Calculated properties

SnLu3C (#221) | DFT (PBEsol) | atomic volume 20.6 Å³/atom
4H-zinc sulfide | vdW-DF3-opt2 | atomic volume 19.6 Å³/atom [expt.: volume 19.81 Å³/atom (4-layer polytype, diffraction)]
CoAl2Cu (P4/mmm) | r2SCAN+rVV10 | atomic volume 12.1 Å³/atom
Ba3Ca5Cd2 (P1) | HISS | atomic volume 44.8 Å³/atom